Simulation summary

When Cs2SrCdCl6 (space group Fm-3m) is calculated with GGA-PBEsol, the Voigt–Reuss–Hill shear modulus is 11.65 GPa, the aggregate Young's modulus Y (VRH) is 30.76 GPa, the second-order elastic constant C11 is 55.98 GPa, the second-order elastic constant C12 is 14.74 GPa and the second-order elastic constant C44 is 7.79 GPa.

We ran GGA-PBEsol on Al3CuNiPt (space group P3m1) (-1.2% strain applied along the [1-100] axis) and found that its electron-phonon resistivity at 300 K is 10 μΩ-cm.

We ran r²SCAN-L on IrV (space group I4_1/amd) (at the lattice parameters of TaIr) and found that its DOS within ~0.2 eV of E_F is 1.133 states/eV per atom and its mean Fermi speed is 2.655 10⁵ m/s.

When CdYCsI6 (space group P312) is calculated with optB86b-vdW (remark: doubtful: it relaxed to a cell whose proportions differ from the given one's by over 8%), the V/N is 47 A^3/atom.

We ran r²SCAN on SnRhScMg (space group F-43m) (remark: doubtful) and found that its mean Fermi speed is 6.230 10⁵ m/s.

We ran HSE on Al2GaInSb4 (space group P-4m2) and found that its theoretical energy band gap is 1.1 eV.

When KCsSeS (space group P3m1) is calculated with r²SCAN (remark: without LO-TO splitting), the highest optical phonon frequency at Γ is 367 cm⁻¹.

We ran r²SCAN+rVV10 on NbSe2H (space group R3m) and found that its theoretical energy band gap is 1.5 eV.

When AlScSrTeSe3 (space group Aem2) is calculated with r²SCAN (remark: without LO-TO splitting), the highest optical phonon frequency at Γ is 391 cm⁻¹.

We ran GGA-PBEsol on half-Heusler RuZrTe and found that its lowest optical phonon frequency at Γ (imaginary shown as negative) is 186.0 cm⁻¹ and its optical birefringence (extraordinary minus ordinary) is 0.000.

When Al5InAs6 (space group C222) is calculated with GGA-PBEsol, the polycrystalline longitudinal sound velocity is 5.381 km s⁻¹, the isotropic aggregate V_S is 3.004 km s⁻¹ and the Θ_D (elastic) is 347.0 K.

We ran GGA-PBEsol on B2 ScZn (space group Pm-3m) (remark: without LO-TO splitting) and found that its highest optical phonon frequency at Γ is 203 cm⁻¹.

We ran r²SCAN on Pt4I3Br5 (space group P1) and found that its V/N is 31 A^3/atom.

When ZnK2RbCsP2 (space group R3m) is calculated with DFT-LDA, the formation energy is -0.4 eV atom⁻¹.

We ran rVV10 on Sn2TiSe6 (space group P-31m) and found that its DOS within ~0.2 eV of E_F is 0.530 states/eV per atom, its Voigt–Reuss–Hill shear modulus is 14.76 GPa, its aggregate Young's modulus Y (VRH) is 39.22 GPa, its second-order elastic constant C11 is 84.18 GPa, its second-order elastic constant C12 is 31.70 GPa and its second-order elastic constant C13 is 23.52 GPa.

We ran HSE on ScSbNi2O6 (space group R3) ((11-20)-plane biaxial strain: -1.5%, cell clamped out of plane) (remark: not the ground state) and found that its average nearest-neighbor distance is 1.985 angstrom, its shortest center-to-vertex distance in the Ni coordination polyhedron is 2.009 angstrom and its first-shell Ni bond distance (max.) is 2.132 angstrom.

We ran vdW-DF3-opt1 on In2ScYN4 (space group P4mm) and found that its V/N is 13 A^3/atom.

Experimentally, CuAlO2 (R-3m) has a volume of 10.04 Å³/atom (diffraction). When β-cuprous aluminate is calculated with SevenNet-0 (machine-learned potential), the V/N is 12 A^3/atom.

When Sc4NSe3 (space group Cmmm) is calculated with r²SCAN, the formation energy is -1.8 eV atom⁻¹.

We ran LAK on ScLaAsTe (space group R3m) and found that its DOS within ~0.2 eV of E_F is 0.684 states/eV per atom and its mean Fermi speed is 2.840 10⁵ m/s.

When ZnCuRhY (space group F-43m) is calculated with OFR2, the theoretical energy band gap is 0.0 eV.

When NbP2 (niobium diphosphide) (space group C2/m) ((001) in-plane biaxial strain of -0.5%) is calculated with PET-OMat-S (machine-learned potential), the lowest optical phonon frequency at Γ (imaginary shown as negative) is 147.0 cm⁻¹.

When NbNi2Si2 (space group I4/mmm) is calculated with AM05, the formation energy is -0.7 eV atom⁻¹.

When Sr2Cu2SiGe (space group P-6m2) is calculated with HISS, the DOS within ~0.2 eV of E_F is 0.389 states/eV per atom.